Calculated properties

[DFT (r2SCAN)] Cu2MgIn2S5 (space group Cm, monoclinic): modulus of rigidity = 25 GPa, elastic modulus (E) = 67.1 GPa
[DFT (r2SCAN)] cubic barium stannate (space group Pm-3m, cubic): modulus of rigidity = 103 GPa, elastic modulus (E) = 253 GPa [expt.: shear modulus = 99.9 GPa (ceramic, 298 K, 95% dense), Young's modulus = 244 GPa (powder, ultrasonic pulse-echo)]
[r2SCAN+rVV10] HfMoSb4 (space group Cm): mass density = 9.24 g/cm^3, signed distance to the hull of all other phases (positive above) = -5 meV atom⁻¹, cohesive energy Ec = 4.24 eV atom⁻¹, electronic DOS g(EF) = 0.08 per eV per atom
[DFT (r2SCAN)] Pm5Cu6 (space group Cmmm, orthorhombic): E_form = -0.19 eV atom⁻¹
[DFT (r2SCAN)] BaGa2GeSe6 (space group P1), (1-10) surface: surface formation energy = 0.40 J m-2
[PBEsol+DMFT at 600 K with a fixed double counting, paramagnetic] Ti5CuSb2 (space group I4/mcm, tetragonal): charge gap of the paramagnetic DMFT solution = 0.0 eV, m*/m_band (DMFT) = 1.30, electronic specific heat coefficient γ per formula unit from dynamical mean-field theory = 26.4 mJ/(mol K²), largest DMFT instantaneous local moment m_inst along the spin quantisation axis = 1.71 μ_B, largest long-lived local moment along one axis in paramagnetic DMFT = 0.32 μ_B
[hybrid DFT (HSE06)] ordered InAs0.5P0.5 (space group P-4m2, tetragonal): net spin moment = 0.00 μB/atom
[DFT (r2SCAN)] Ti3MoB4 (space group Pm, monoclinic): volume = 10.4 A^3/atom